First-principles data

rhombohedral yttrium oxide [R-3c, No. 167] was studied in WC (remark: doubtful: it includes the strain energy of another functional's geometry), where its ΔHf equals -3.6 eV atom⁻¹. In the lab, Y2O3 (C) shows a formation enthalpy of -1905.3 kJ/mol (298 K).
Within r2SCAN, a sheet of orthorhombic germanium monosulfide [Pnma, No. 62] (3 ML) is found to have a conduction band minimum below the vacuum level of 3.5 eV. Measurements on GeS (Pnma) find an electron affinity of 4.11 eV (photoemission ionisation energy minus band gap).
a trigonal lithium indium telluride(11-20) slab [P3m1, No. 156] (4.5 Å thick layer) was studied in LDA, where its computed band gap equals 2.0 eV. Measurements on bulk LiInTe2 (tetragonal, I-42d) find a band gap of 1.5 eV (direct).
Within r2SCAN, a hexagonal CaCuP(11-20) slab [P63/mmc, No. 194] (4.0 Å thick layer) is found to have a computed direct gap Eg,dir of 1.192 eV.
Within PBEsol, a rhombohedral Li4CaMgSi2(11-20) slab [R3m, No. 160] (9.0 Å thick layer) is found to have an average distance from each atom to its closest neighbor of 2.637 Å, a distance between the top and bottom atomic planes of the slab of 7.239 Å and a minimum interatomic distance of 2.511 Å.
A sheet of 2H-WS2 [P63/mmc] (3 layers) was studied in BLYP, where its conduction band minimum below the vacuum level equals 3.7 eV. In experiments on WS2 (R3m), the electron affinity is 3.62 eV (film, 1 layer, inverse photoemission with UPS).
The (11-20) surface of NaBiS2 [R-3m] (4.0 Å film) was studied in HSE06@PBE, where its conduction band minimum below the vacuum level equals 2.3 eV.
Within PBEsol, orthorhombic ordered Sn0.3125Ge0.6875 [Pmm2, No. 25] (remark: doubtful) is found to have an electronic density of states near the Fermi level (within about 0.4 eV) of 0.074 states/eV per atom.
Within r2SCAN, neutral V_Sb (next to 4 In and 2 Sb) in monoclinic ordered In0.5Ga0.5Sb [Cm, No. 8] (32 atoms per supercell) is found to have an electronic density of states near the Fermi level (within about 0.4 eV) of 0.390 states/eV per atom.
Within PBE0, neutral V_Pb in orthorhombic lead chloride (24 atoms per supercell) is found to have a computed max. energy gap near EF of 4.115 eV and a computed energy separation between the highest filled and lowest empty states of 4.115 eV. Experiment gives undoped PbCl2 (orthorhombic, Pnma) a band gap of 4.88 eV (298 K).
Within PBEsol, a monoclinic ordered MgSe0.75Te0.25(010) slab [Cm, No. 8] (4.3 Å thick layer) is found to have an ionization energy of 6.3 eV.
Mo_Re in hexagonal close-packed rhenium (1-in-36 replacement) was studied in MACE-MPA-0 (machine-learned potential), where its substitution energy equals 0.5 eV.
tetragonal NiCuAl2 [P4/mmm, No. 123] was studied in r2SCAN, where its electronic density of states near the Fermi level (within about 0.2 eV) equals 0.213 states/eV per atom and its mean Fermi speed equals 9.603 10⁵ m/s.
Within PBE, a hexagonal TaMoCN(11-20) slab [P-6m2, No. 187] (9.0 Å thick layer) (remark: doubtful: it includes the strain energy of another functional's geometry) is found to have a surface energy σ of 1.2 J m⁻².
Within optB88-vdW, triclinic BiSbSeTe2 [P-1, No. 2] is found to have a computed energy separation between the highest filled and lowest empty states of 0.000 eV.
Se substituting for S in a sheet of SnS2 (1 in 24) was studied in HSE06, where its computed max. energy gap near EF equals 2.357 eV and its computed energy separation between the highest filled and lowest empty states equals 2.357 eV.